Simulation summary

Calculations on omega-phase Ti (uniaxial strain ∥ [0001]: -0.5%) with DFT-PBEsol (remark: doubtful: the average over energy may be far from the value at the Fermi level itself, and can even change the other way) yield a N(E) within ~0.2 eV of EF of 0.999 states/eV per atom.
With PBEsol+D3(BJ), we obtain for monoclinic ordered GaSe₀.₇₅S₀.₂₅ (No. 8) (Cm ordering, 50% unlike pairs) (remark: doubtful: it includes the strain energy of another functional's geometry) a ΔE relative to the Cm ordered structure (39% unlike pairs) of -3.001 meV atom⁻¹.
Calculations on Fe4IrPdSi2 (P-4m2) with PET-OMat-S (machine-learned potential) yield a formation energy per atom of -0.28 eV atom⁻¹.
With DFT-r2SCAN, we obtain for tetragonal FeGa₃ (No. 136) a me* of 0.95 m0.
Calculations on B-Ta₂O₅ ((100) biaxial strain, ε = +1%) with DFT-PBEsol (remark: doubtful) yield a harmonic mean of the directional hole effective masses of 4.100 m0.
With DFT-r2SCAN, we obtain for Nb4MoSi3C8 (P3m1) (+1.6% biaxial strain in the (0001) plane, other dimensions held) a total energy per atom referenced to zero strain of 8.739 meV atom⁻¹ and an average in-plane stress (tensile positive) of 6.939 GPa.
Calculations on rhombohedral Pd₃Pb₄ (No. 166) with DFT-HSE06 yield a theoretical E_gap of 0.00 eV.
Calculations on monoclinic ordered SnSe₀.₂₅S₀.₇₅ (No. 6) with mBEEF (remark: doubtful: it includes the strain energy of another functional's geometry) yield a ΔE relative to the Cm ordered structure (50% unlike pairs) of 2.130 meV atom⁻¹.
With DFT-r2SCAN, we obtain for monoclinic ZnTa₂O₆ (No. 5) ((001) biaxial strain, ε = +2.4%) an atomic volume of 12.8 Å^3/atom. Experiment gives unstrained ZnTa2O6 (Pbcn) a volume of 11.32 Å³/atom (diffraction).
With rev-vdW-DF2, we obtain for tetragonal SeO₃ (No. 114) an onset of the high-absorption region (α ≥ 10/μm) of 3.049 eV, a 589 nm reflectivity of 14.95 %, a 589 nm refractive index of 2.261, a k at 589 nm of 0.000, a 193 nm refractive index of 2.241 and a k at 193 nm of 1.023.
Calculations on MnNi2 (P21/m) (-1.5% uniaxial strain along [100]) with DFT-PBEsol yield an atomic volume of 10.7 Å^3/atom.
With r²SCAN+D3(BJ), we obtain for Hf3SnO2 (C2/m) a N(E) within ~0.4 eV of EF of 0.353 states/eV per atom.